Calculated properties

BGa3NP3 (Amm2, #38), neutral B_P (next to 2 B), 32-atom supercell, elemental reference states
functional: DFT (PBEsol)
E_f: 3.0 eV

CaAl2S4 (calcium thioaluminate) (I422, #97), Ba_Ca, 1 out of 4
functional: GW (G0W0 from r²SCAN)
calculated largest spacing between adjacent energy levels near the Fermi level: 5.370 eV
calculated energy gap between occupied and unoccupied states: 5.370 eV
observed: undoped CaAl2S4 (Fddd): band gap 4.83 eV (single crystal, 13 K, optical absorption)

CaBiO2I (I4mm), In substituting for Ca, 1 in 5
functional: DFT-LDA
remark: doubtful: the moment doesn't fit the electron count, so bands are partly filled on this k-mesh
total magnetic moment per cell: 0.817 Bohr magnetons
largest local spin magnetic moment μ_spin: 0.274 Bohr magnetons

PdTe4Ti (P-3m1, #164), neutral Te_Pd, 24-atom supercell, elemental reference states
functional: r2SCAN meta-GGA
remark: doubtful: it includes the strain energy of another functional's geometry
E_f: 2.1 eV

AsGa2InN2 (Imm2, #44)
functional: PET-OMat-S (machine-learned potential)
atomic volume: 17 Å³ per atom

Co2In4Sc5 (Pbam, #55), (100) face, 11.2-Å-thick slab
functional: r²SCAN+rVV10
surface formation energy: 1.5 J/m^2

AgBSe2, film, in (110) orientation,, thickness ≈ 8 Å, indices referred to the ordered cell
functional: DFT-LDA
ionisation energy: 5.4 eV

CoGeSc (P-62m, #189), (10-10) face, 22.0-Å-thick slab
functional: HSE06 hybrid DFT
work function: 3.5 eV

LaMgRhSi2 (I-4m2, #119), (100) face, 6.2-Å-thick slab
functional: HSE06 hybrid DFT
mean density of states in a window of roughly ±0.2 eV centred on E_F: 0.417 states/eV per atom

HfPtGe (Pnma)
functional: TPSS
calculated energy gap between occupied and unoccupied states: 0.000 eV

NpCl3 (P63/m)
functional: HSE06 hybrid DFT
calculated bandgap energy: 3.1 eV

AsInS4 (I-4, #82), Cd_In, 1 out of 5
functional: r²SCAN+rVV10
remark: doubtful: it includes the strain energy of another functional's geometry
substitution energy E_sub: 1.6 eV

Fe6GaIr (R-3m, #166), neutral Fe_Ga, periodic cell with 32 atoms
functional: DFT (PBEsol)
mean density of states in a window of roughly ±0.4 eV centred on E_F: 0.841 states/eV per atom
spin polarization near the Fermi level: -8.28 %
total magnetic moment per cell: 62.62 Bohr magnetons
largest local spin magnetic moment μ_spin: 2.638 Bohr magnetons

ordered SrSi0.25Ge0.75 (Pmm2, #25)
functional: rev-vdW-DF2
mean density of states in a window of roughly ±0.4 eV centred on E_F: 0.414 states/eV per atom

S2SeTe2Zn5 (R3m, #160), (11-20) face, 4.0-Å-thick slab
functional: DFT (PBEsol)
electron affinity χ: 3.0 eV

MgScPd4Sn2 (R-3m), (11-20) surface, 9.1 Å film
functional: r²SCAN+SOC
mean density of states in a window of roughly ±0.2 eV centred on E_F: 0.495 states/eV per atom

SrCa2Zn9 (C2/m), Sc substituting for Ca, 1 in 6
functional: r2SCAN meta-GGA
a-axis lattice constant: 9.514 Å
lattice parameter b: 5.487 Å
c-axis length: 9.103 Å
doped-site bond distance d_avg, averaged over the 16 nearest neighbours: 3.196 Å
ΔV/V (per-atom volumes): -1.568 %

RuSb (Pnma, #62), (010) face, 9.5-Å-thick slab
functional: DFT (PBEsol)
mean density of states in a window of roughly ±0.4 eV centred on E_F: 1.018 states/eV per atom

I6K2ScTl (R3, #146), Ba_K (site 1 of 2), 1 out of 8
functional: HSE06 hybrid DFT
calculated largest spacing between adjacent energy levels near the Fermi level: 2.990 eV
total magnetic moment per cell: 1 Bohr magnetons
largest local spin magnetic moment μ_spin: 0.275 Bohr magnetons

ZnIn2Se4 (zinc indium selenide), atomically thin sheet
functional: HSE03
remark: doubtful
electron affinity χ: 6.6 eV

GaSi2Ti5 (I4/mcm, #140), neutral V_Ga, periodic cell with 32 atoms
functional: optB88-vdW
mean density of states in a window of roughly ±0.4 eV centred on E_F: 1.209 states/eV per atom

Br3FeTl (Pnma, #62)
functional: r2SCAN meta-GGA
E_form: -1.0 eV per atom

BaTlAs (P3m1), (11-20) surface, 9.2 Å film
functional: MGGAC
ionisation energy: 3.6 eV

La6Ir2PtNi (R3), Cu substituting for Pt, 1 in 4
functional: r²SCAN+SOC
remark: doubtful: it includes the strain energy of another functional's geometry
substitution energy E_sub: 2.3 eV

K3NbSe2Te2 (Fmm2, #42)
functional: DFT (PBEsol)
remark: without LO-TO splitting
ω_max(Γ): 318 cm-1

Mo2S3Te3W (Cm, #8), atomically thin sheet, 1-layer
functional: r²SCAN+D3(BJ)
effective mass of electrons: 0.59 m0

N10Ta3V3 (Amm2, #38)
functional: r2SCAN meta-GGA
remark: doubtful: the cell and its end members may not have kept one structure
enthalpy of mixing ΔH_mix from the Cmcm end members Ta3N5 and V3N5: 34.45 meV/atom

CCdFKO3 (P-6c2, #188), Cl_O, 1 out of 18
functional: r²SCAN+rVV10
substitution energy E_sub: 4.5 eV

CGe6Si6Sn (P1, #1)
functional: HISS
mean density of states in a window of roughly ±0.4 eV centred on E_F: 0.043 states/eV per atom

Cl2Cu2O5Te2 (P-4, #81)
functional: HSE06 hybrid DFT
remark: not the ground state
calculated energy gap between occupied and unoccupied states: 3.042 eV
largest local spin magnetic moment μ_spin: 0.735 Bohr magnetons
observed: ordered moment 0.67 μB (single crystal, for Cu, 1.5 K, single-crystal neutron diffraction)

AlBaGe (P63/mmc, #194), neutral Ge_Al, periodic cell with 48 atoms
functional: HSE06 hybrid DFT
mean density of states in a window of roughly ±0.4 eV centred on E_F: 0.386 states/eV per atom

CdMgSTe (R3m, #160), (11-20) face, 6.5-Å-thick slab
functional: HSE06 hybrid DFT
electron affinity χ: 3.4 eV